Calculated properties

* nickel cobalt germanide Ni<sub>3</sub>Co<sub>4</sub>Ge<sub>2</sub> in P-3m1, no. 164: GGA-PBEsol (remark: without LO-TO splitting) highest zone-center phonon frequency 291 cm⁻¹
* palladium nickel germanide PdNiGe in P4/nmm, no. 129, +1.5% uniaxial strain along [110]: r²SCAN (remark: without LO-TO splitting) highest zone-center phonon frequency 293 cm⁻¹
* In2Ga2N3As in Pmm2, +3.6% biaxial strain in the (010) plane: PET-OMAD-S (machine-learned potential) (remark: without LO-TO splitting) highest zone-center phonon frequency 534 cm⁻¹
* scandium niobium oxide ScNbO<sub>4</sub> in C2/m, no. 12: r²SCAN (remark: without LO-TO splitting) highest zone-center phonon frequency 865 cm⁻¹
* Hg6SSeTe4 in P3m1: r²SCAN (remark: without LO-TO splitting) highest zone-center phonon frequency 240 cm⁻¹
* tetragonal S<sub>2</sub>Si in I-42d, no. 122, -0.5% uniaxial strain along [100]: PET-OMat-S (machine-learned potential) (remark: without LO-TO splitting) highest zone-center phonon frequency 528 cm⁻¹ [experiment: unstrained S2Si (bulk chain structure of edge-sharing tetrahedra, Ibam): highest zone-centre phonon = 630 cm⁻¹ (Raman)]
* ZrV<sub>5</sub>W<sub>2</sub> intermetallic in I4/mmm, no. 139: PET-MAD-S 1.6 (machine-learned potential) (remark: without LO-TO splitting) highest zone-center phonon frequency 284 cm⁻¹
* VPbO2 in R-3m, -1% uniaxial strain along [11-20]: GGA-PBEsol (remark: without LO-TO splitting) highest zone-center phonon frequency 479 cm⁻¹